DFT results

## half-Heusler YNiBi (F-43m)
r²SCAN results
shear modulus μ: 55 GPa
E: 136 GPa

## tetragonal NiZnAl4 intermetallic (P4/mmm), spin-orbit: if heavy
r2SCAN with the coupling to phonons results
Sommerfeld coefficient γ (r2SCAN, SOC-corrected where applicable): 5.13 mJ/(mol K²)

## SrLa2Se4 (I-42d)
DD-RSH-CAM with spin-orbit coupling results
theoretical lowest direct band-to-band transition energy minus band gap in DD-RSH-CAM: 0.00 eV

## KNaMg2Si4O10F2 (C2/m)
phonons at Γ and the response to a field (r2SCAN) results
static dielectric constant used in AMSET: 6.2
effective PO phonon energy ħω_PO: 46 meV

## tetragonal K2HgSiTe4 (I-42m)
HSE06 results
theoretical Eg^dir: 1.58 eV

## tetragonal ordered Mg0.25Zn0.75Te(103) slab (I-42m)
r²SCAN results
surface energy σ: 0.45 J m-2

## AuTaO4 (P-1)
r2SCAN+U results
lattice thermal conductivity along the a axis at room temperature from the Boltzmann transport equation with r2SCAN+U: 12.64 W m-1 K-1
b-axis lattice thermal conductivity κl at room temperature from Boltzmann transport theory at the r²SCAN+U level: 16.90 W m-1 K-1
c-axis lattice thermal conductivity at room temperature from the Boltzmann transport equation with r2SCAN+U: 13.57 W m-1 K-1
phonon thermal conductivity κph in the direction where it is highest, from the Boltzmann equation with r2SCAN+U at room temperature: 21.57 W m-1 K-1
phonon mean free path at 50% cumulative lattice thermal conductivity at room temperature (BTE, r2SCAN+U): 101.2 nm
r2SCAN+U BTE mean phonon thermal conductivity at room temperature neglecting phonon-isotope scattering: 15.66 W m-1 K-1

## Cu2MgSiS4 (Pmn21)
AMSET without the carriers' screening of phonons (r2SCAN's bands fitted to HSE06's, with spin-orbit coupling) results
fraction of electron scattering due to polar phonons in the pure crystal at 600 K: 90 %
AMSET peak σS² along the most favourable axis divided by σS² along the least favourable axis at equal n-type doping and 600 K: 6.6
peak n-type thermoelectric power factor S²σ at 600 K along the most favorable axis, from AMSET: 21.0 μW/(cm K²)
electron conductivity σn at 600 K (10¹⁹ electrons/cm³, AMSET): 55 S/cm
electron mobility at n = 10¹⁹ cm⁻³ and 600 K (AMSET): 34 cm² V⁻¹ s⁻¹

## orthorhombic La5Si2Te2 (Cmce)
r²SCAN results
density ρ: 6.12 g/cm³
energy relative to competing phases: 39 meV per atom
E_coh: 4.94 eV atom⁻¹
DOS at the Fermi level: 0.52 per eV per atom

## tetragonal MgAg6Sn intermetallic (P4/mmm)
the bands' velocities (r2SCAN, with PBEsol's spin-orbit correction) results
unscreened plasma frequency ωp from the r²SCAN functional: 7.15 eV

## tetragonal Ti3Ag intermetallic (P4/nmm)
r²SCAN results
density ρ: 6.06 g/cm³
energy relative to competing phases: 59 meV per atom
E_coh: 4.20 eV atom⁻¹
DOS at the Fermi level: 1.04 per eV per atom

## hexagonal InTi3N2 (indium titanium nitride) (P6_3/mmc), (10-11) surface
r²SCAN results
surface energy σ: 1.66 J m-2

## hexagonal TiTa3B8 (titanium tantalum boride) (P6/mmm)
r²SCAN results
net magnetization: 0.00 μ_B/atom

## orthorhombic BaPr2NiO5 (barium praseodymium nickel oxide) (Immm)
r2SCAN+U results
volume: 15.2 Å³/atom
experimental value: volume 14.85 Å³/atom (diffraction)

## Ag5Zn4Al (P4/mmm)
r²SCAN results
net magnetization: 0.00 μ_B/atom

## hexagonal Sc6FeAs2 (scandium iron arsenide) (P-62m)
r2SCAN+rVV10, for the best-conducting or the mean polarisation results
remark: above a zero of ε1 at 0.46 eV that is too damped to count
lowest plasmon energy ħω_p (highest-conductivity or averaged polarization): 15.60 eV

## rhombohedral trithorium tetranitride (Th3N4) (R-3m), temperature: 300
Boltzmann equation in PBEsol results
isotropic average of κph at room temperature from the Peierls-Boltzmann equation at the PBEsol level: 6.21 W m-1 K-1
PBEsol Boltzmann-transport lattice thermal conductivity κl along the lowest-κ direction at room temperature: 4.94 W m-1 K-1
ratio of highest to lowest directional lattice thermal conductivity at room temperature from the Boltzmann transport equation with PBEsol: 1.38
average fractional linewidth Γ/ω at room temperature from the phonon BTE with PBEsol force constants: 3.00 %
relative contribution of phonon coherences to the lattice thermal conductivity at room temperature (BTE, PBEsol): 8.00 %

## tetragonal CeIr2Ge2 (cerium iridium germanide) (P4/nmm)
r²SCAN results
remark: the magnetic order is undecided
net magnetization: 0.16 μ_B/atom

## orthorhombic Li2Ca6Zn intermetallic (Fmmm)
r²SCAN results
E_f: -0.04 eV atom⁻¹

## Zn2GeS4 (I-42m), temperature: 300, mass of: Zn, mass: 260.0
Boltzmann equation in r2SCAN, with Zn's mass set to 260 results
directionally averaged κL at room temperature from the r2SCAN phonon BTE with one element's mass altered: 9.00 W m-1 K-1
r2SCAN Boltzmann-transport lattice thermal conductivity κl along the best-conducting direction at room temperature after mass substitution on one element: 10.88 W m-1 K-1
lattice thermal conductivity along the least conductive direction at room temperature (BTE, r2SCAN, one element's atomic mass modified): 8.06 W m-1 K-1
κL,max/κL,min at room temperature (r²SCAN, BTE, mass of one element modified): 1.35
isotopically pure average lattice thermal conductivity at room temperature (r2SCAN, BTE, one element's mass changed): 9.78 W m-1 K-1
mean fractional linewidth ⟨Γ/ω⟩ at room temperature from the phonon BTE (r2SCAN, one element assigned a different mass): 1.42 %

## rhombohedral ordered Cd0.8Zn0.2Te(11-20) slab (R3m)
r²SCAN results
VBM depth below vacuum: 5.52 eV

## tetragonal thallium tetrafluoroaluminate (TlAlF4) (P4/mmm), (001) surface
r2SCAN+rVV10 results
surface energy σ: 0.33 J m-2

## monoclinic rhodium diarsenide (RhAs2) (P2_1/c)
r2SCAN, quasi-harmonic to first order results
direction-averaged linear expansion coefficient αL(300 K) computed with the r2SCAN functional: 7.1 ppm/K
r²SCAN mean coefficient of linear thermal expansion (CLTE) between 300 and 1000 K: 7.5 ppm/K
mode-averaged Grüneisen parameter at room temperature calculated with the r²SCAN functional: 1.40
αV BT (300 K, r²SCAN): 3.04 MPa/K

## monoclinic CaHfGeO5 (C2/c)
DD-r2SCANH with spin-orbit coupling results
DD-r²SCANH direct–fundamental gap difference Eg,dir − Eg: 0.00 eV